Simulation summary

We ran r²SCAN on Si₃CGe₂ (space group Imm2) and found that its DOS near EF (about ±0.2 eV) is 0.068 states/eV per atom.

When TaMoCo6 (space group P-6m2) (-2.25% biaxial strain in the (0001) plane) is calculated with r²SCAN, the DOS near EF (about ±0.2 eV) is 0.891 states/eV per atom, the strain-induced change in total energy is 22.38 meV per atom and the average of the two in-plane principal stresses (tension taken as positive) is -14.63 GPa.

When indium(I) iodide (space group Cmcm) ([010] axis strained uniaxially by +1.6%) is calculated with PET-OMat-S+D3(BJ) (machine-learned potential), the strain-induced change in total energy is 0.828 meV per atom and the uniaxial stress σ (positive in tension) is 0.446 GPa.

When a sheet of W2ReMoO8 (+1.5% biaxial strain in its plane) is calculated with LDA, the DOS near EF (about ±0.2 eV) is 0.253 states/eV per atom.

When PdNiAuZn (space group P4/nmm) is calculated with PET-OMat-S (machine-learned potential), the mean atomic volume is 14.4 A^3/atom.

We ran rev-vdW-DF2 on LaLuY₂O₆ (space group P3m1) (under biaxial strain of -2.25% in the (0001) plane) (remark: doubtful: it includes the strain energy of another functional's geometry) and found that its strain-induced change in total energy is 10.35 meV per atom.

We ran PET-OMat-S (machine-learned potential) on Ti5Co11 (space group P4mm) and found that its C44 is 100.7 GPa, its VRH Poisson's ratio is 0.322, its vL (polycrystal) is 5.756 km/s, its transverse wave speed cT in a polycrystalline solid is 2.949 km/s and its elastic Debye temperature θD is 430.2 K.

When MgAgZn2 (space group Fm-3m) is calculated with MACE-MPA-0 (machine-learned potential), the E_form is -0.07 eV atom⁻¹.

When a sheet of tin ditelluride is calculated with PBE, the workfunction is 5.12 eV.

When In₂AlAs₂Sb (space group P3m1) (P = 3 GPa) is calculated with PBEsol (remark: without LO-TO splitting), the highest Γ-point phonon frequency is 320 cm-1.

We ran r2SCAN+D3(BJ) on ZrPtSe₄ (space group P2/m) (P = 8 GPa) (remark: doubtful) and found that its DOS near EF (about ±0.2 eV) is 0.074 states/eV per atom.

When InGaPSb (space group R3m) (-0.75% biaxial strain in the (0001) plane) is calculated with MACE-MPA-0 (machine-learned potential), the wavenumber of the lowest-lying optical phonon at the Brillouin zone centre (negative if imaginary) is 47.23 cm-1.

When GaAlO3 (space group R3c) (+0.5% uniaxial strain along [1-100]) is calculated with PBEsol, the mean atomic volume is 9.1 A^3/atom.

We ran GW (G0W0 from PBE) on LiBO2 (space group I-42d) (-1.5% uniaxial strain along [001]) and found that its computed minimum direct energy gap is 10.02 eV. Experimentally, unstrained LiBO2 (P21/c) has an optical gap of 7.56 eV (vacuum-UV transmission cutoff).

We ran BLYP on TaCr2 (space group P63/mmc) (remark: doubtful: it includes the strain energy of another functional's geometry) and found that its E_form is -0.04 eV atom⁻¹. When TaCr2 (phase not stated) is measured, the formation enthalpy is -6.45 kcal/mol, or -0.0932 eV/atom (298 K).

We ran PET-OMAD-S (machine-learned potential) on Ta2WTiSi4 (space group Pmm2) and found that its wavenumber of the lowest-lying optical phonon at the Brillouin zone centre (negative if imaginary) is 78.36 cm-1.

We ran r2SCAN+rVV10 on PbSnH₄ (space group P4/nmm) and found that its mean atomic volume is 13.2 A^3/atom.

When monoclinic InGaO₃ (space group C2/m) is calculated with HSE06@PBE, the computed electronic band gap is 2.77 eV. In the lab, InGaO3 (C2/m) shows a band gap of 3.3 eV (β-Ga2O3 type, approximate).

We ran HSE06 on B₂NP (space group P6̄m2) (P = 1 GPa) and found that its computed electronic band gap is 0.75 eV.

We ran PBE on cubic strontium stannate ([001] axis strained uniaxially by -2%) (remark: doubtful) and found that its static εr is 90.8. Experimentally, unstrained SrSnO3 (Pnma) has a static permittivity of 12 (ceramic).

When SnIn₂GeO₆ (space group R3) is calculated with LDA (remark: doubtful: it includes the strain energy of another functional's geometry), the E_form is -1.73 eV atom⁻¹.

When RuAl₂Co (space group Fm3̄m) (P = 15 GPa) is calculated with r²SCAN, the DOS near EF (about ±0.2 eV) is 0.342 states/eV per atom and the average band velocity magnitude at EF is 6.555 10⁵ m/s.

When lutetium pyrosilicate (space group Fd3̄m) is calculated with r²SCAN, the lattice parameter along the a axis is 9.528 Å, the D_calc is 7.957 g/cm^3, the mean nearest-neighbour (NN) spacing is 1.882 Å, the min. Si–1NN distance is 1.814 Å and the longest Si–X distance (X = first-shell neighbor) is 1.814 Å. When Lu2Si2O7 (type C (monoclinic), C2/m) is measured, the density is 6.02 g/cm³ (powder, 293 K, pycnometer).

When Ba₂SnTiO₆ (space group Amm2) ([001] axis strained uniaxially by +1%) is calculated with PET-OMAD-S (machine-learned potential), the strain-induced change in total energy is 0.793 meV per atom and the uniaxial stress σ (positive in tension) is 1.853 GPa.

When Mg3GaP (space group Pm-3m) is calculated with RPBE, the mean atomic volume is 24.0 A^3/atom.

When ordered In₀.₇₅Ga₀.₂₅Se (space group I422) is calculated with PBEsol, the E_form is -0.38 eV atom⁻¹.

When a sheet of ZrSnTe₄ (strained +2% along both in-plane axes) is calculated with r²SCAN, the workfunction is 5.61 eV.

We ran MACE-MPA-0 (machine-learned potential) on Pb₂SnTiO₆ (space group P4mm) (under biaxial strain of +1% in the (001) plane) and found that its strain-induced change in total energy is 1.451 meV per atom and its average of the two in-plane principal stresses (tension taken as positive) is 1.734 GPa.

We ran PBE on BiPb2TaO6 (space group Fm-3m) (remark: doubtful; without LO-TO splitting) and found that its highest Γ-point phonon frequency is 802 cm-1.

We ran PET-OMat-S (machine-learned potential) on Y₃Sc₂Al₂N₇ (space group R3m) (under biaxial strain of -1.5% in the (0001) plane) and found that its mean atomic volume is 11.7 A^3/atom.

We ran LDA on In₂GaAlO₆ (space group Cm) ([010] axis strained uniaxially by +1.5%) and found that its mean atomic volume is 11.1 A^3/atom.

We ran SCAN on KLaFeTaO₆ (space group F4̄3m) (remark: doubtful: the cells may be in different spin or electronic states, so their differences needn't come from the stated change) and found that its net magnetization is 0.20 μB per atom.